Computed values

| crystal | space group | system | method | volume [Å^3/atom] | measured |
|---|---|---|---|---|---|
| Ga4P2SbAs | Cm | - | PET-OMAD-S (machine-learned potential) | 22.7 | - |
| AlB2-type ZrB2 | P6/mmm | - | DFT (LDA) | 9.9 | volume 10.18 Å³/atom (diffraction) |
| In3GaAs2Sb2 | R3m | ε_[11-20] = -0.5%, uniaxial | PET-OMat-S (machine-learned potential) | 31.4 | - |
| LaPdInGa | Cmmm | - | MACE-MPA-0 (machine-learned potential) | 23.5 | - |
| Si2CN4 | Aea2 | - | DFT-PBE | 13.5 | - |
| Al3C2F | P-4m2 | - | DFT-PBE | 10.9 | - |
| Ti2CN | P4/mmm | - | DFT-r2SCAN | 9.8 | - |
| Co2InSb | P2_1 | ε_[001] = -1.5%, uniaxial | DFT-r2SCAN | 15.3 | - |